DFT results

Compound & Space group & System & measured & Theory & Remark & Result \\
\hline
Os2TiAl & Fm-3m & (221) surface & - & DFT-PBEsol & - & specific surface energy 3.16 J m-2 \\
LiNi₇O₈ & Fm-3m, cubic & double counting: fixed, bands: r2scan, kelvin: 600 & - & r²SCAN+DMFT at 600 K with a fixed double counting & - & relative change in resistivity for a tenfold reduction in the assumed scattering rate 20 %; κe(600 K) from paramagnetic DMFT 1.7 W/m·K \\
Sr₃SnS₄ & Pmm2, orthorhombic & - & - & r²SCAN+rVV10 & - & ΔHf -1.97 eV/atom \\
Li₂SiN₄S(110) slab & I-4, tetragonal & - & - & DFT-r2SCAN & may be polar & specific surface energy 1.79 J m-2 \\
Pb₃BiNiNb₃O₁₃ & Pc, monoclinic & - & - & DFT-r2SCAN & - & volume 14.2 Å^3/atom \\
Sr₃Sn₄S₅ & R-3m, rhombohedral & wavelength: 980, thickness: 1500, diameter: 20, bias: 2, gap: HSE06, bands: hse06 & - & AMSET (on HSE06's bands) & - & photodiode electron mobility μn 735.6 cm2/V·s; μh (photodiode) 382.6 cm2/V·s \\
rock salt yttrium monotelluride & Fm-3m, cubic & - & volume = 28.30 Å³/atom (diffraction) & r²SCAN+rVV10 & - & volume 28.9 Å^3/atom \\
BeNb₂O₄ & P6₃/mmc, hexagonal & - & - & DFT-r2SCAN & - & G-modulus 113 GPa; elastic modulus 281 GPa \\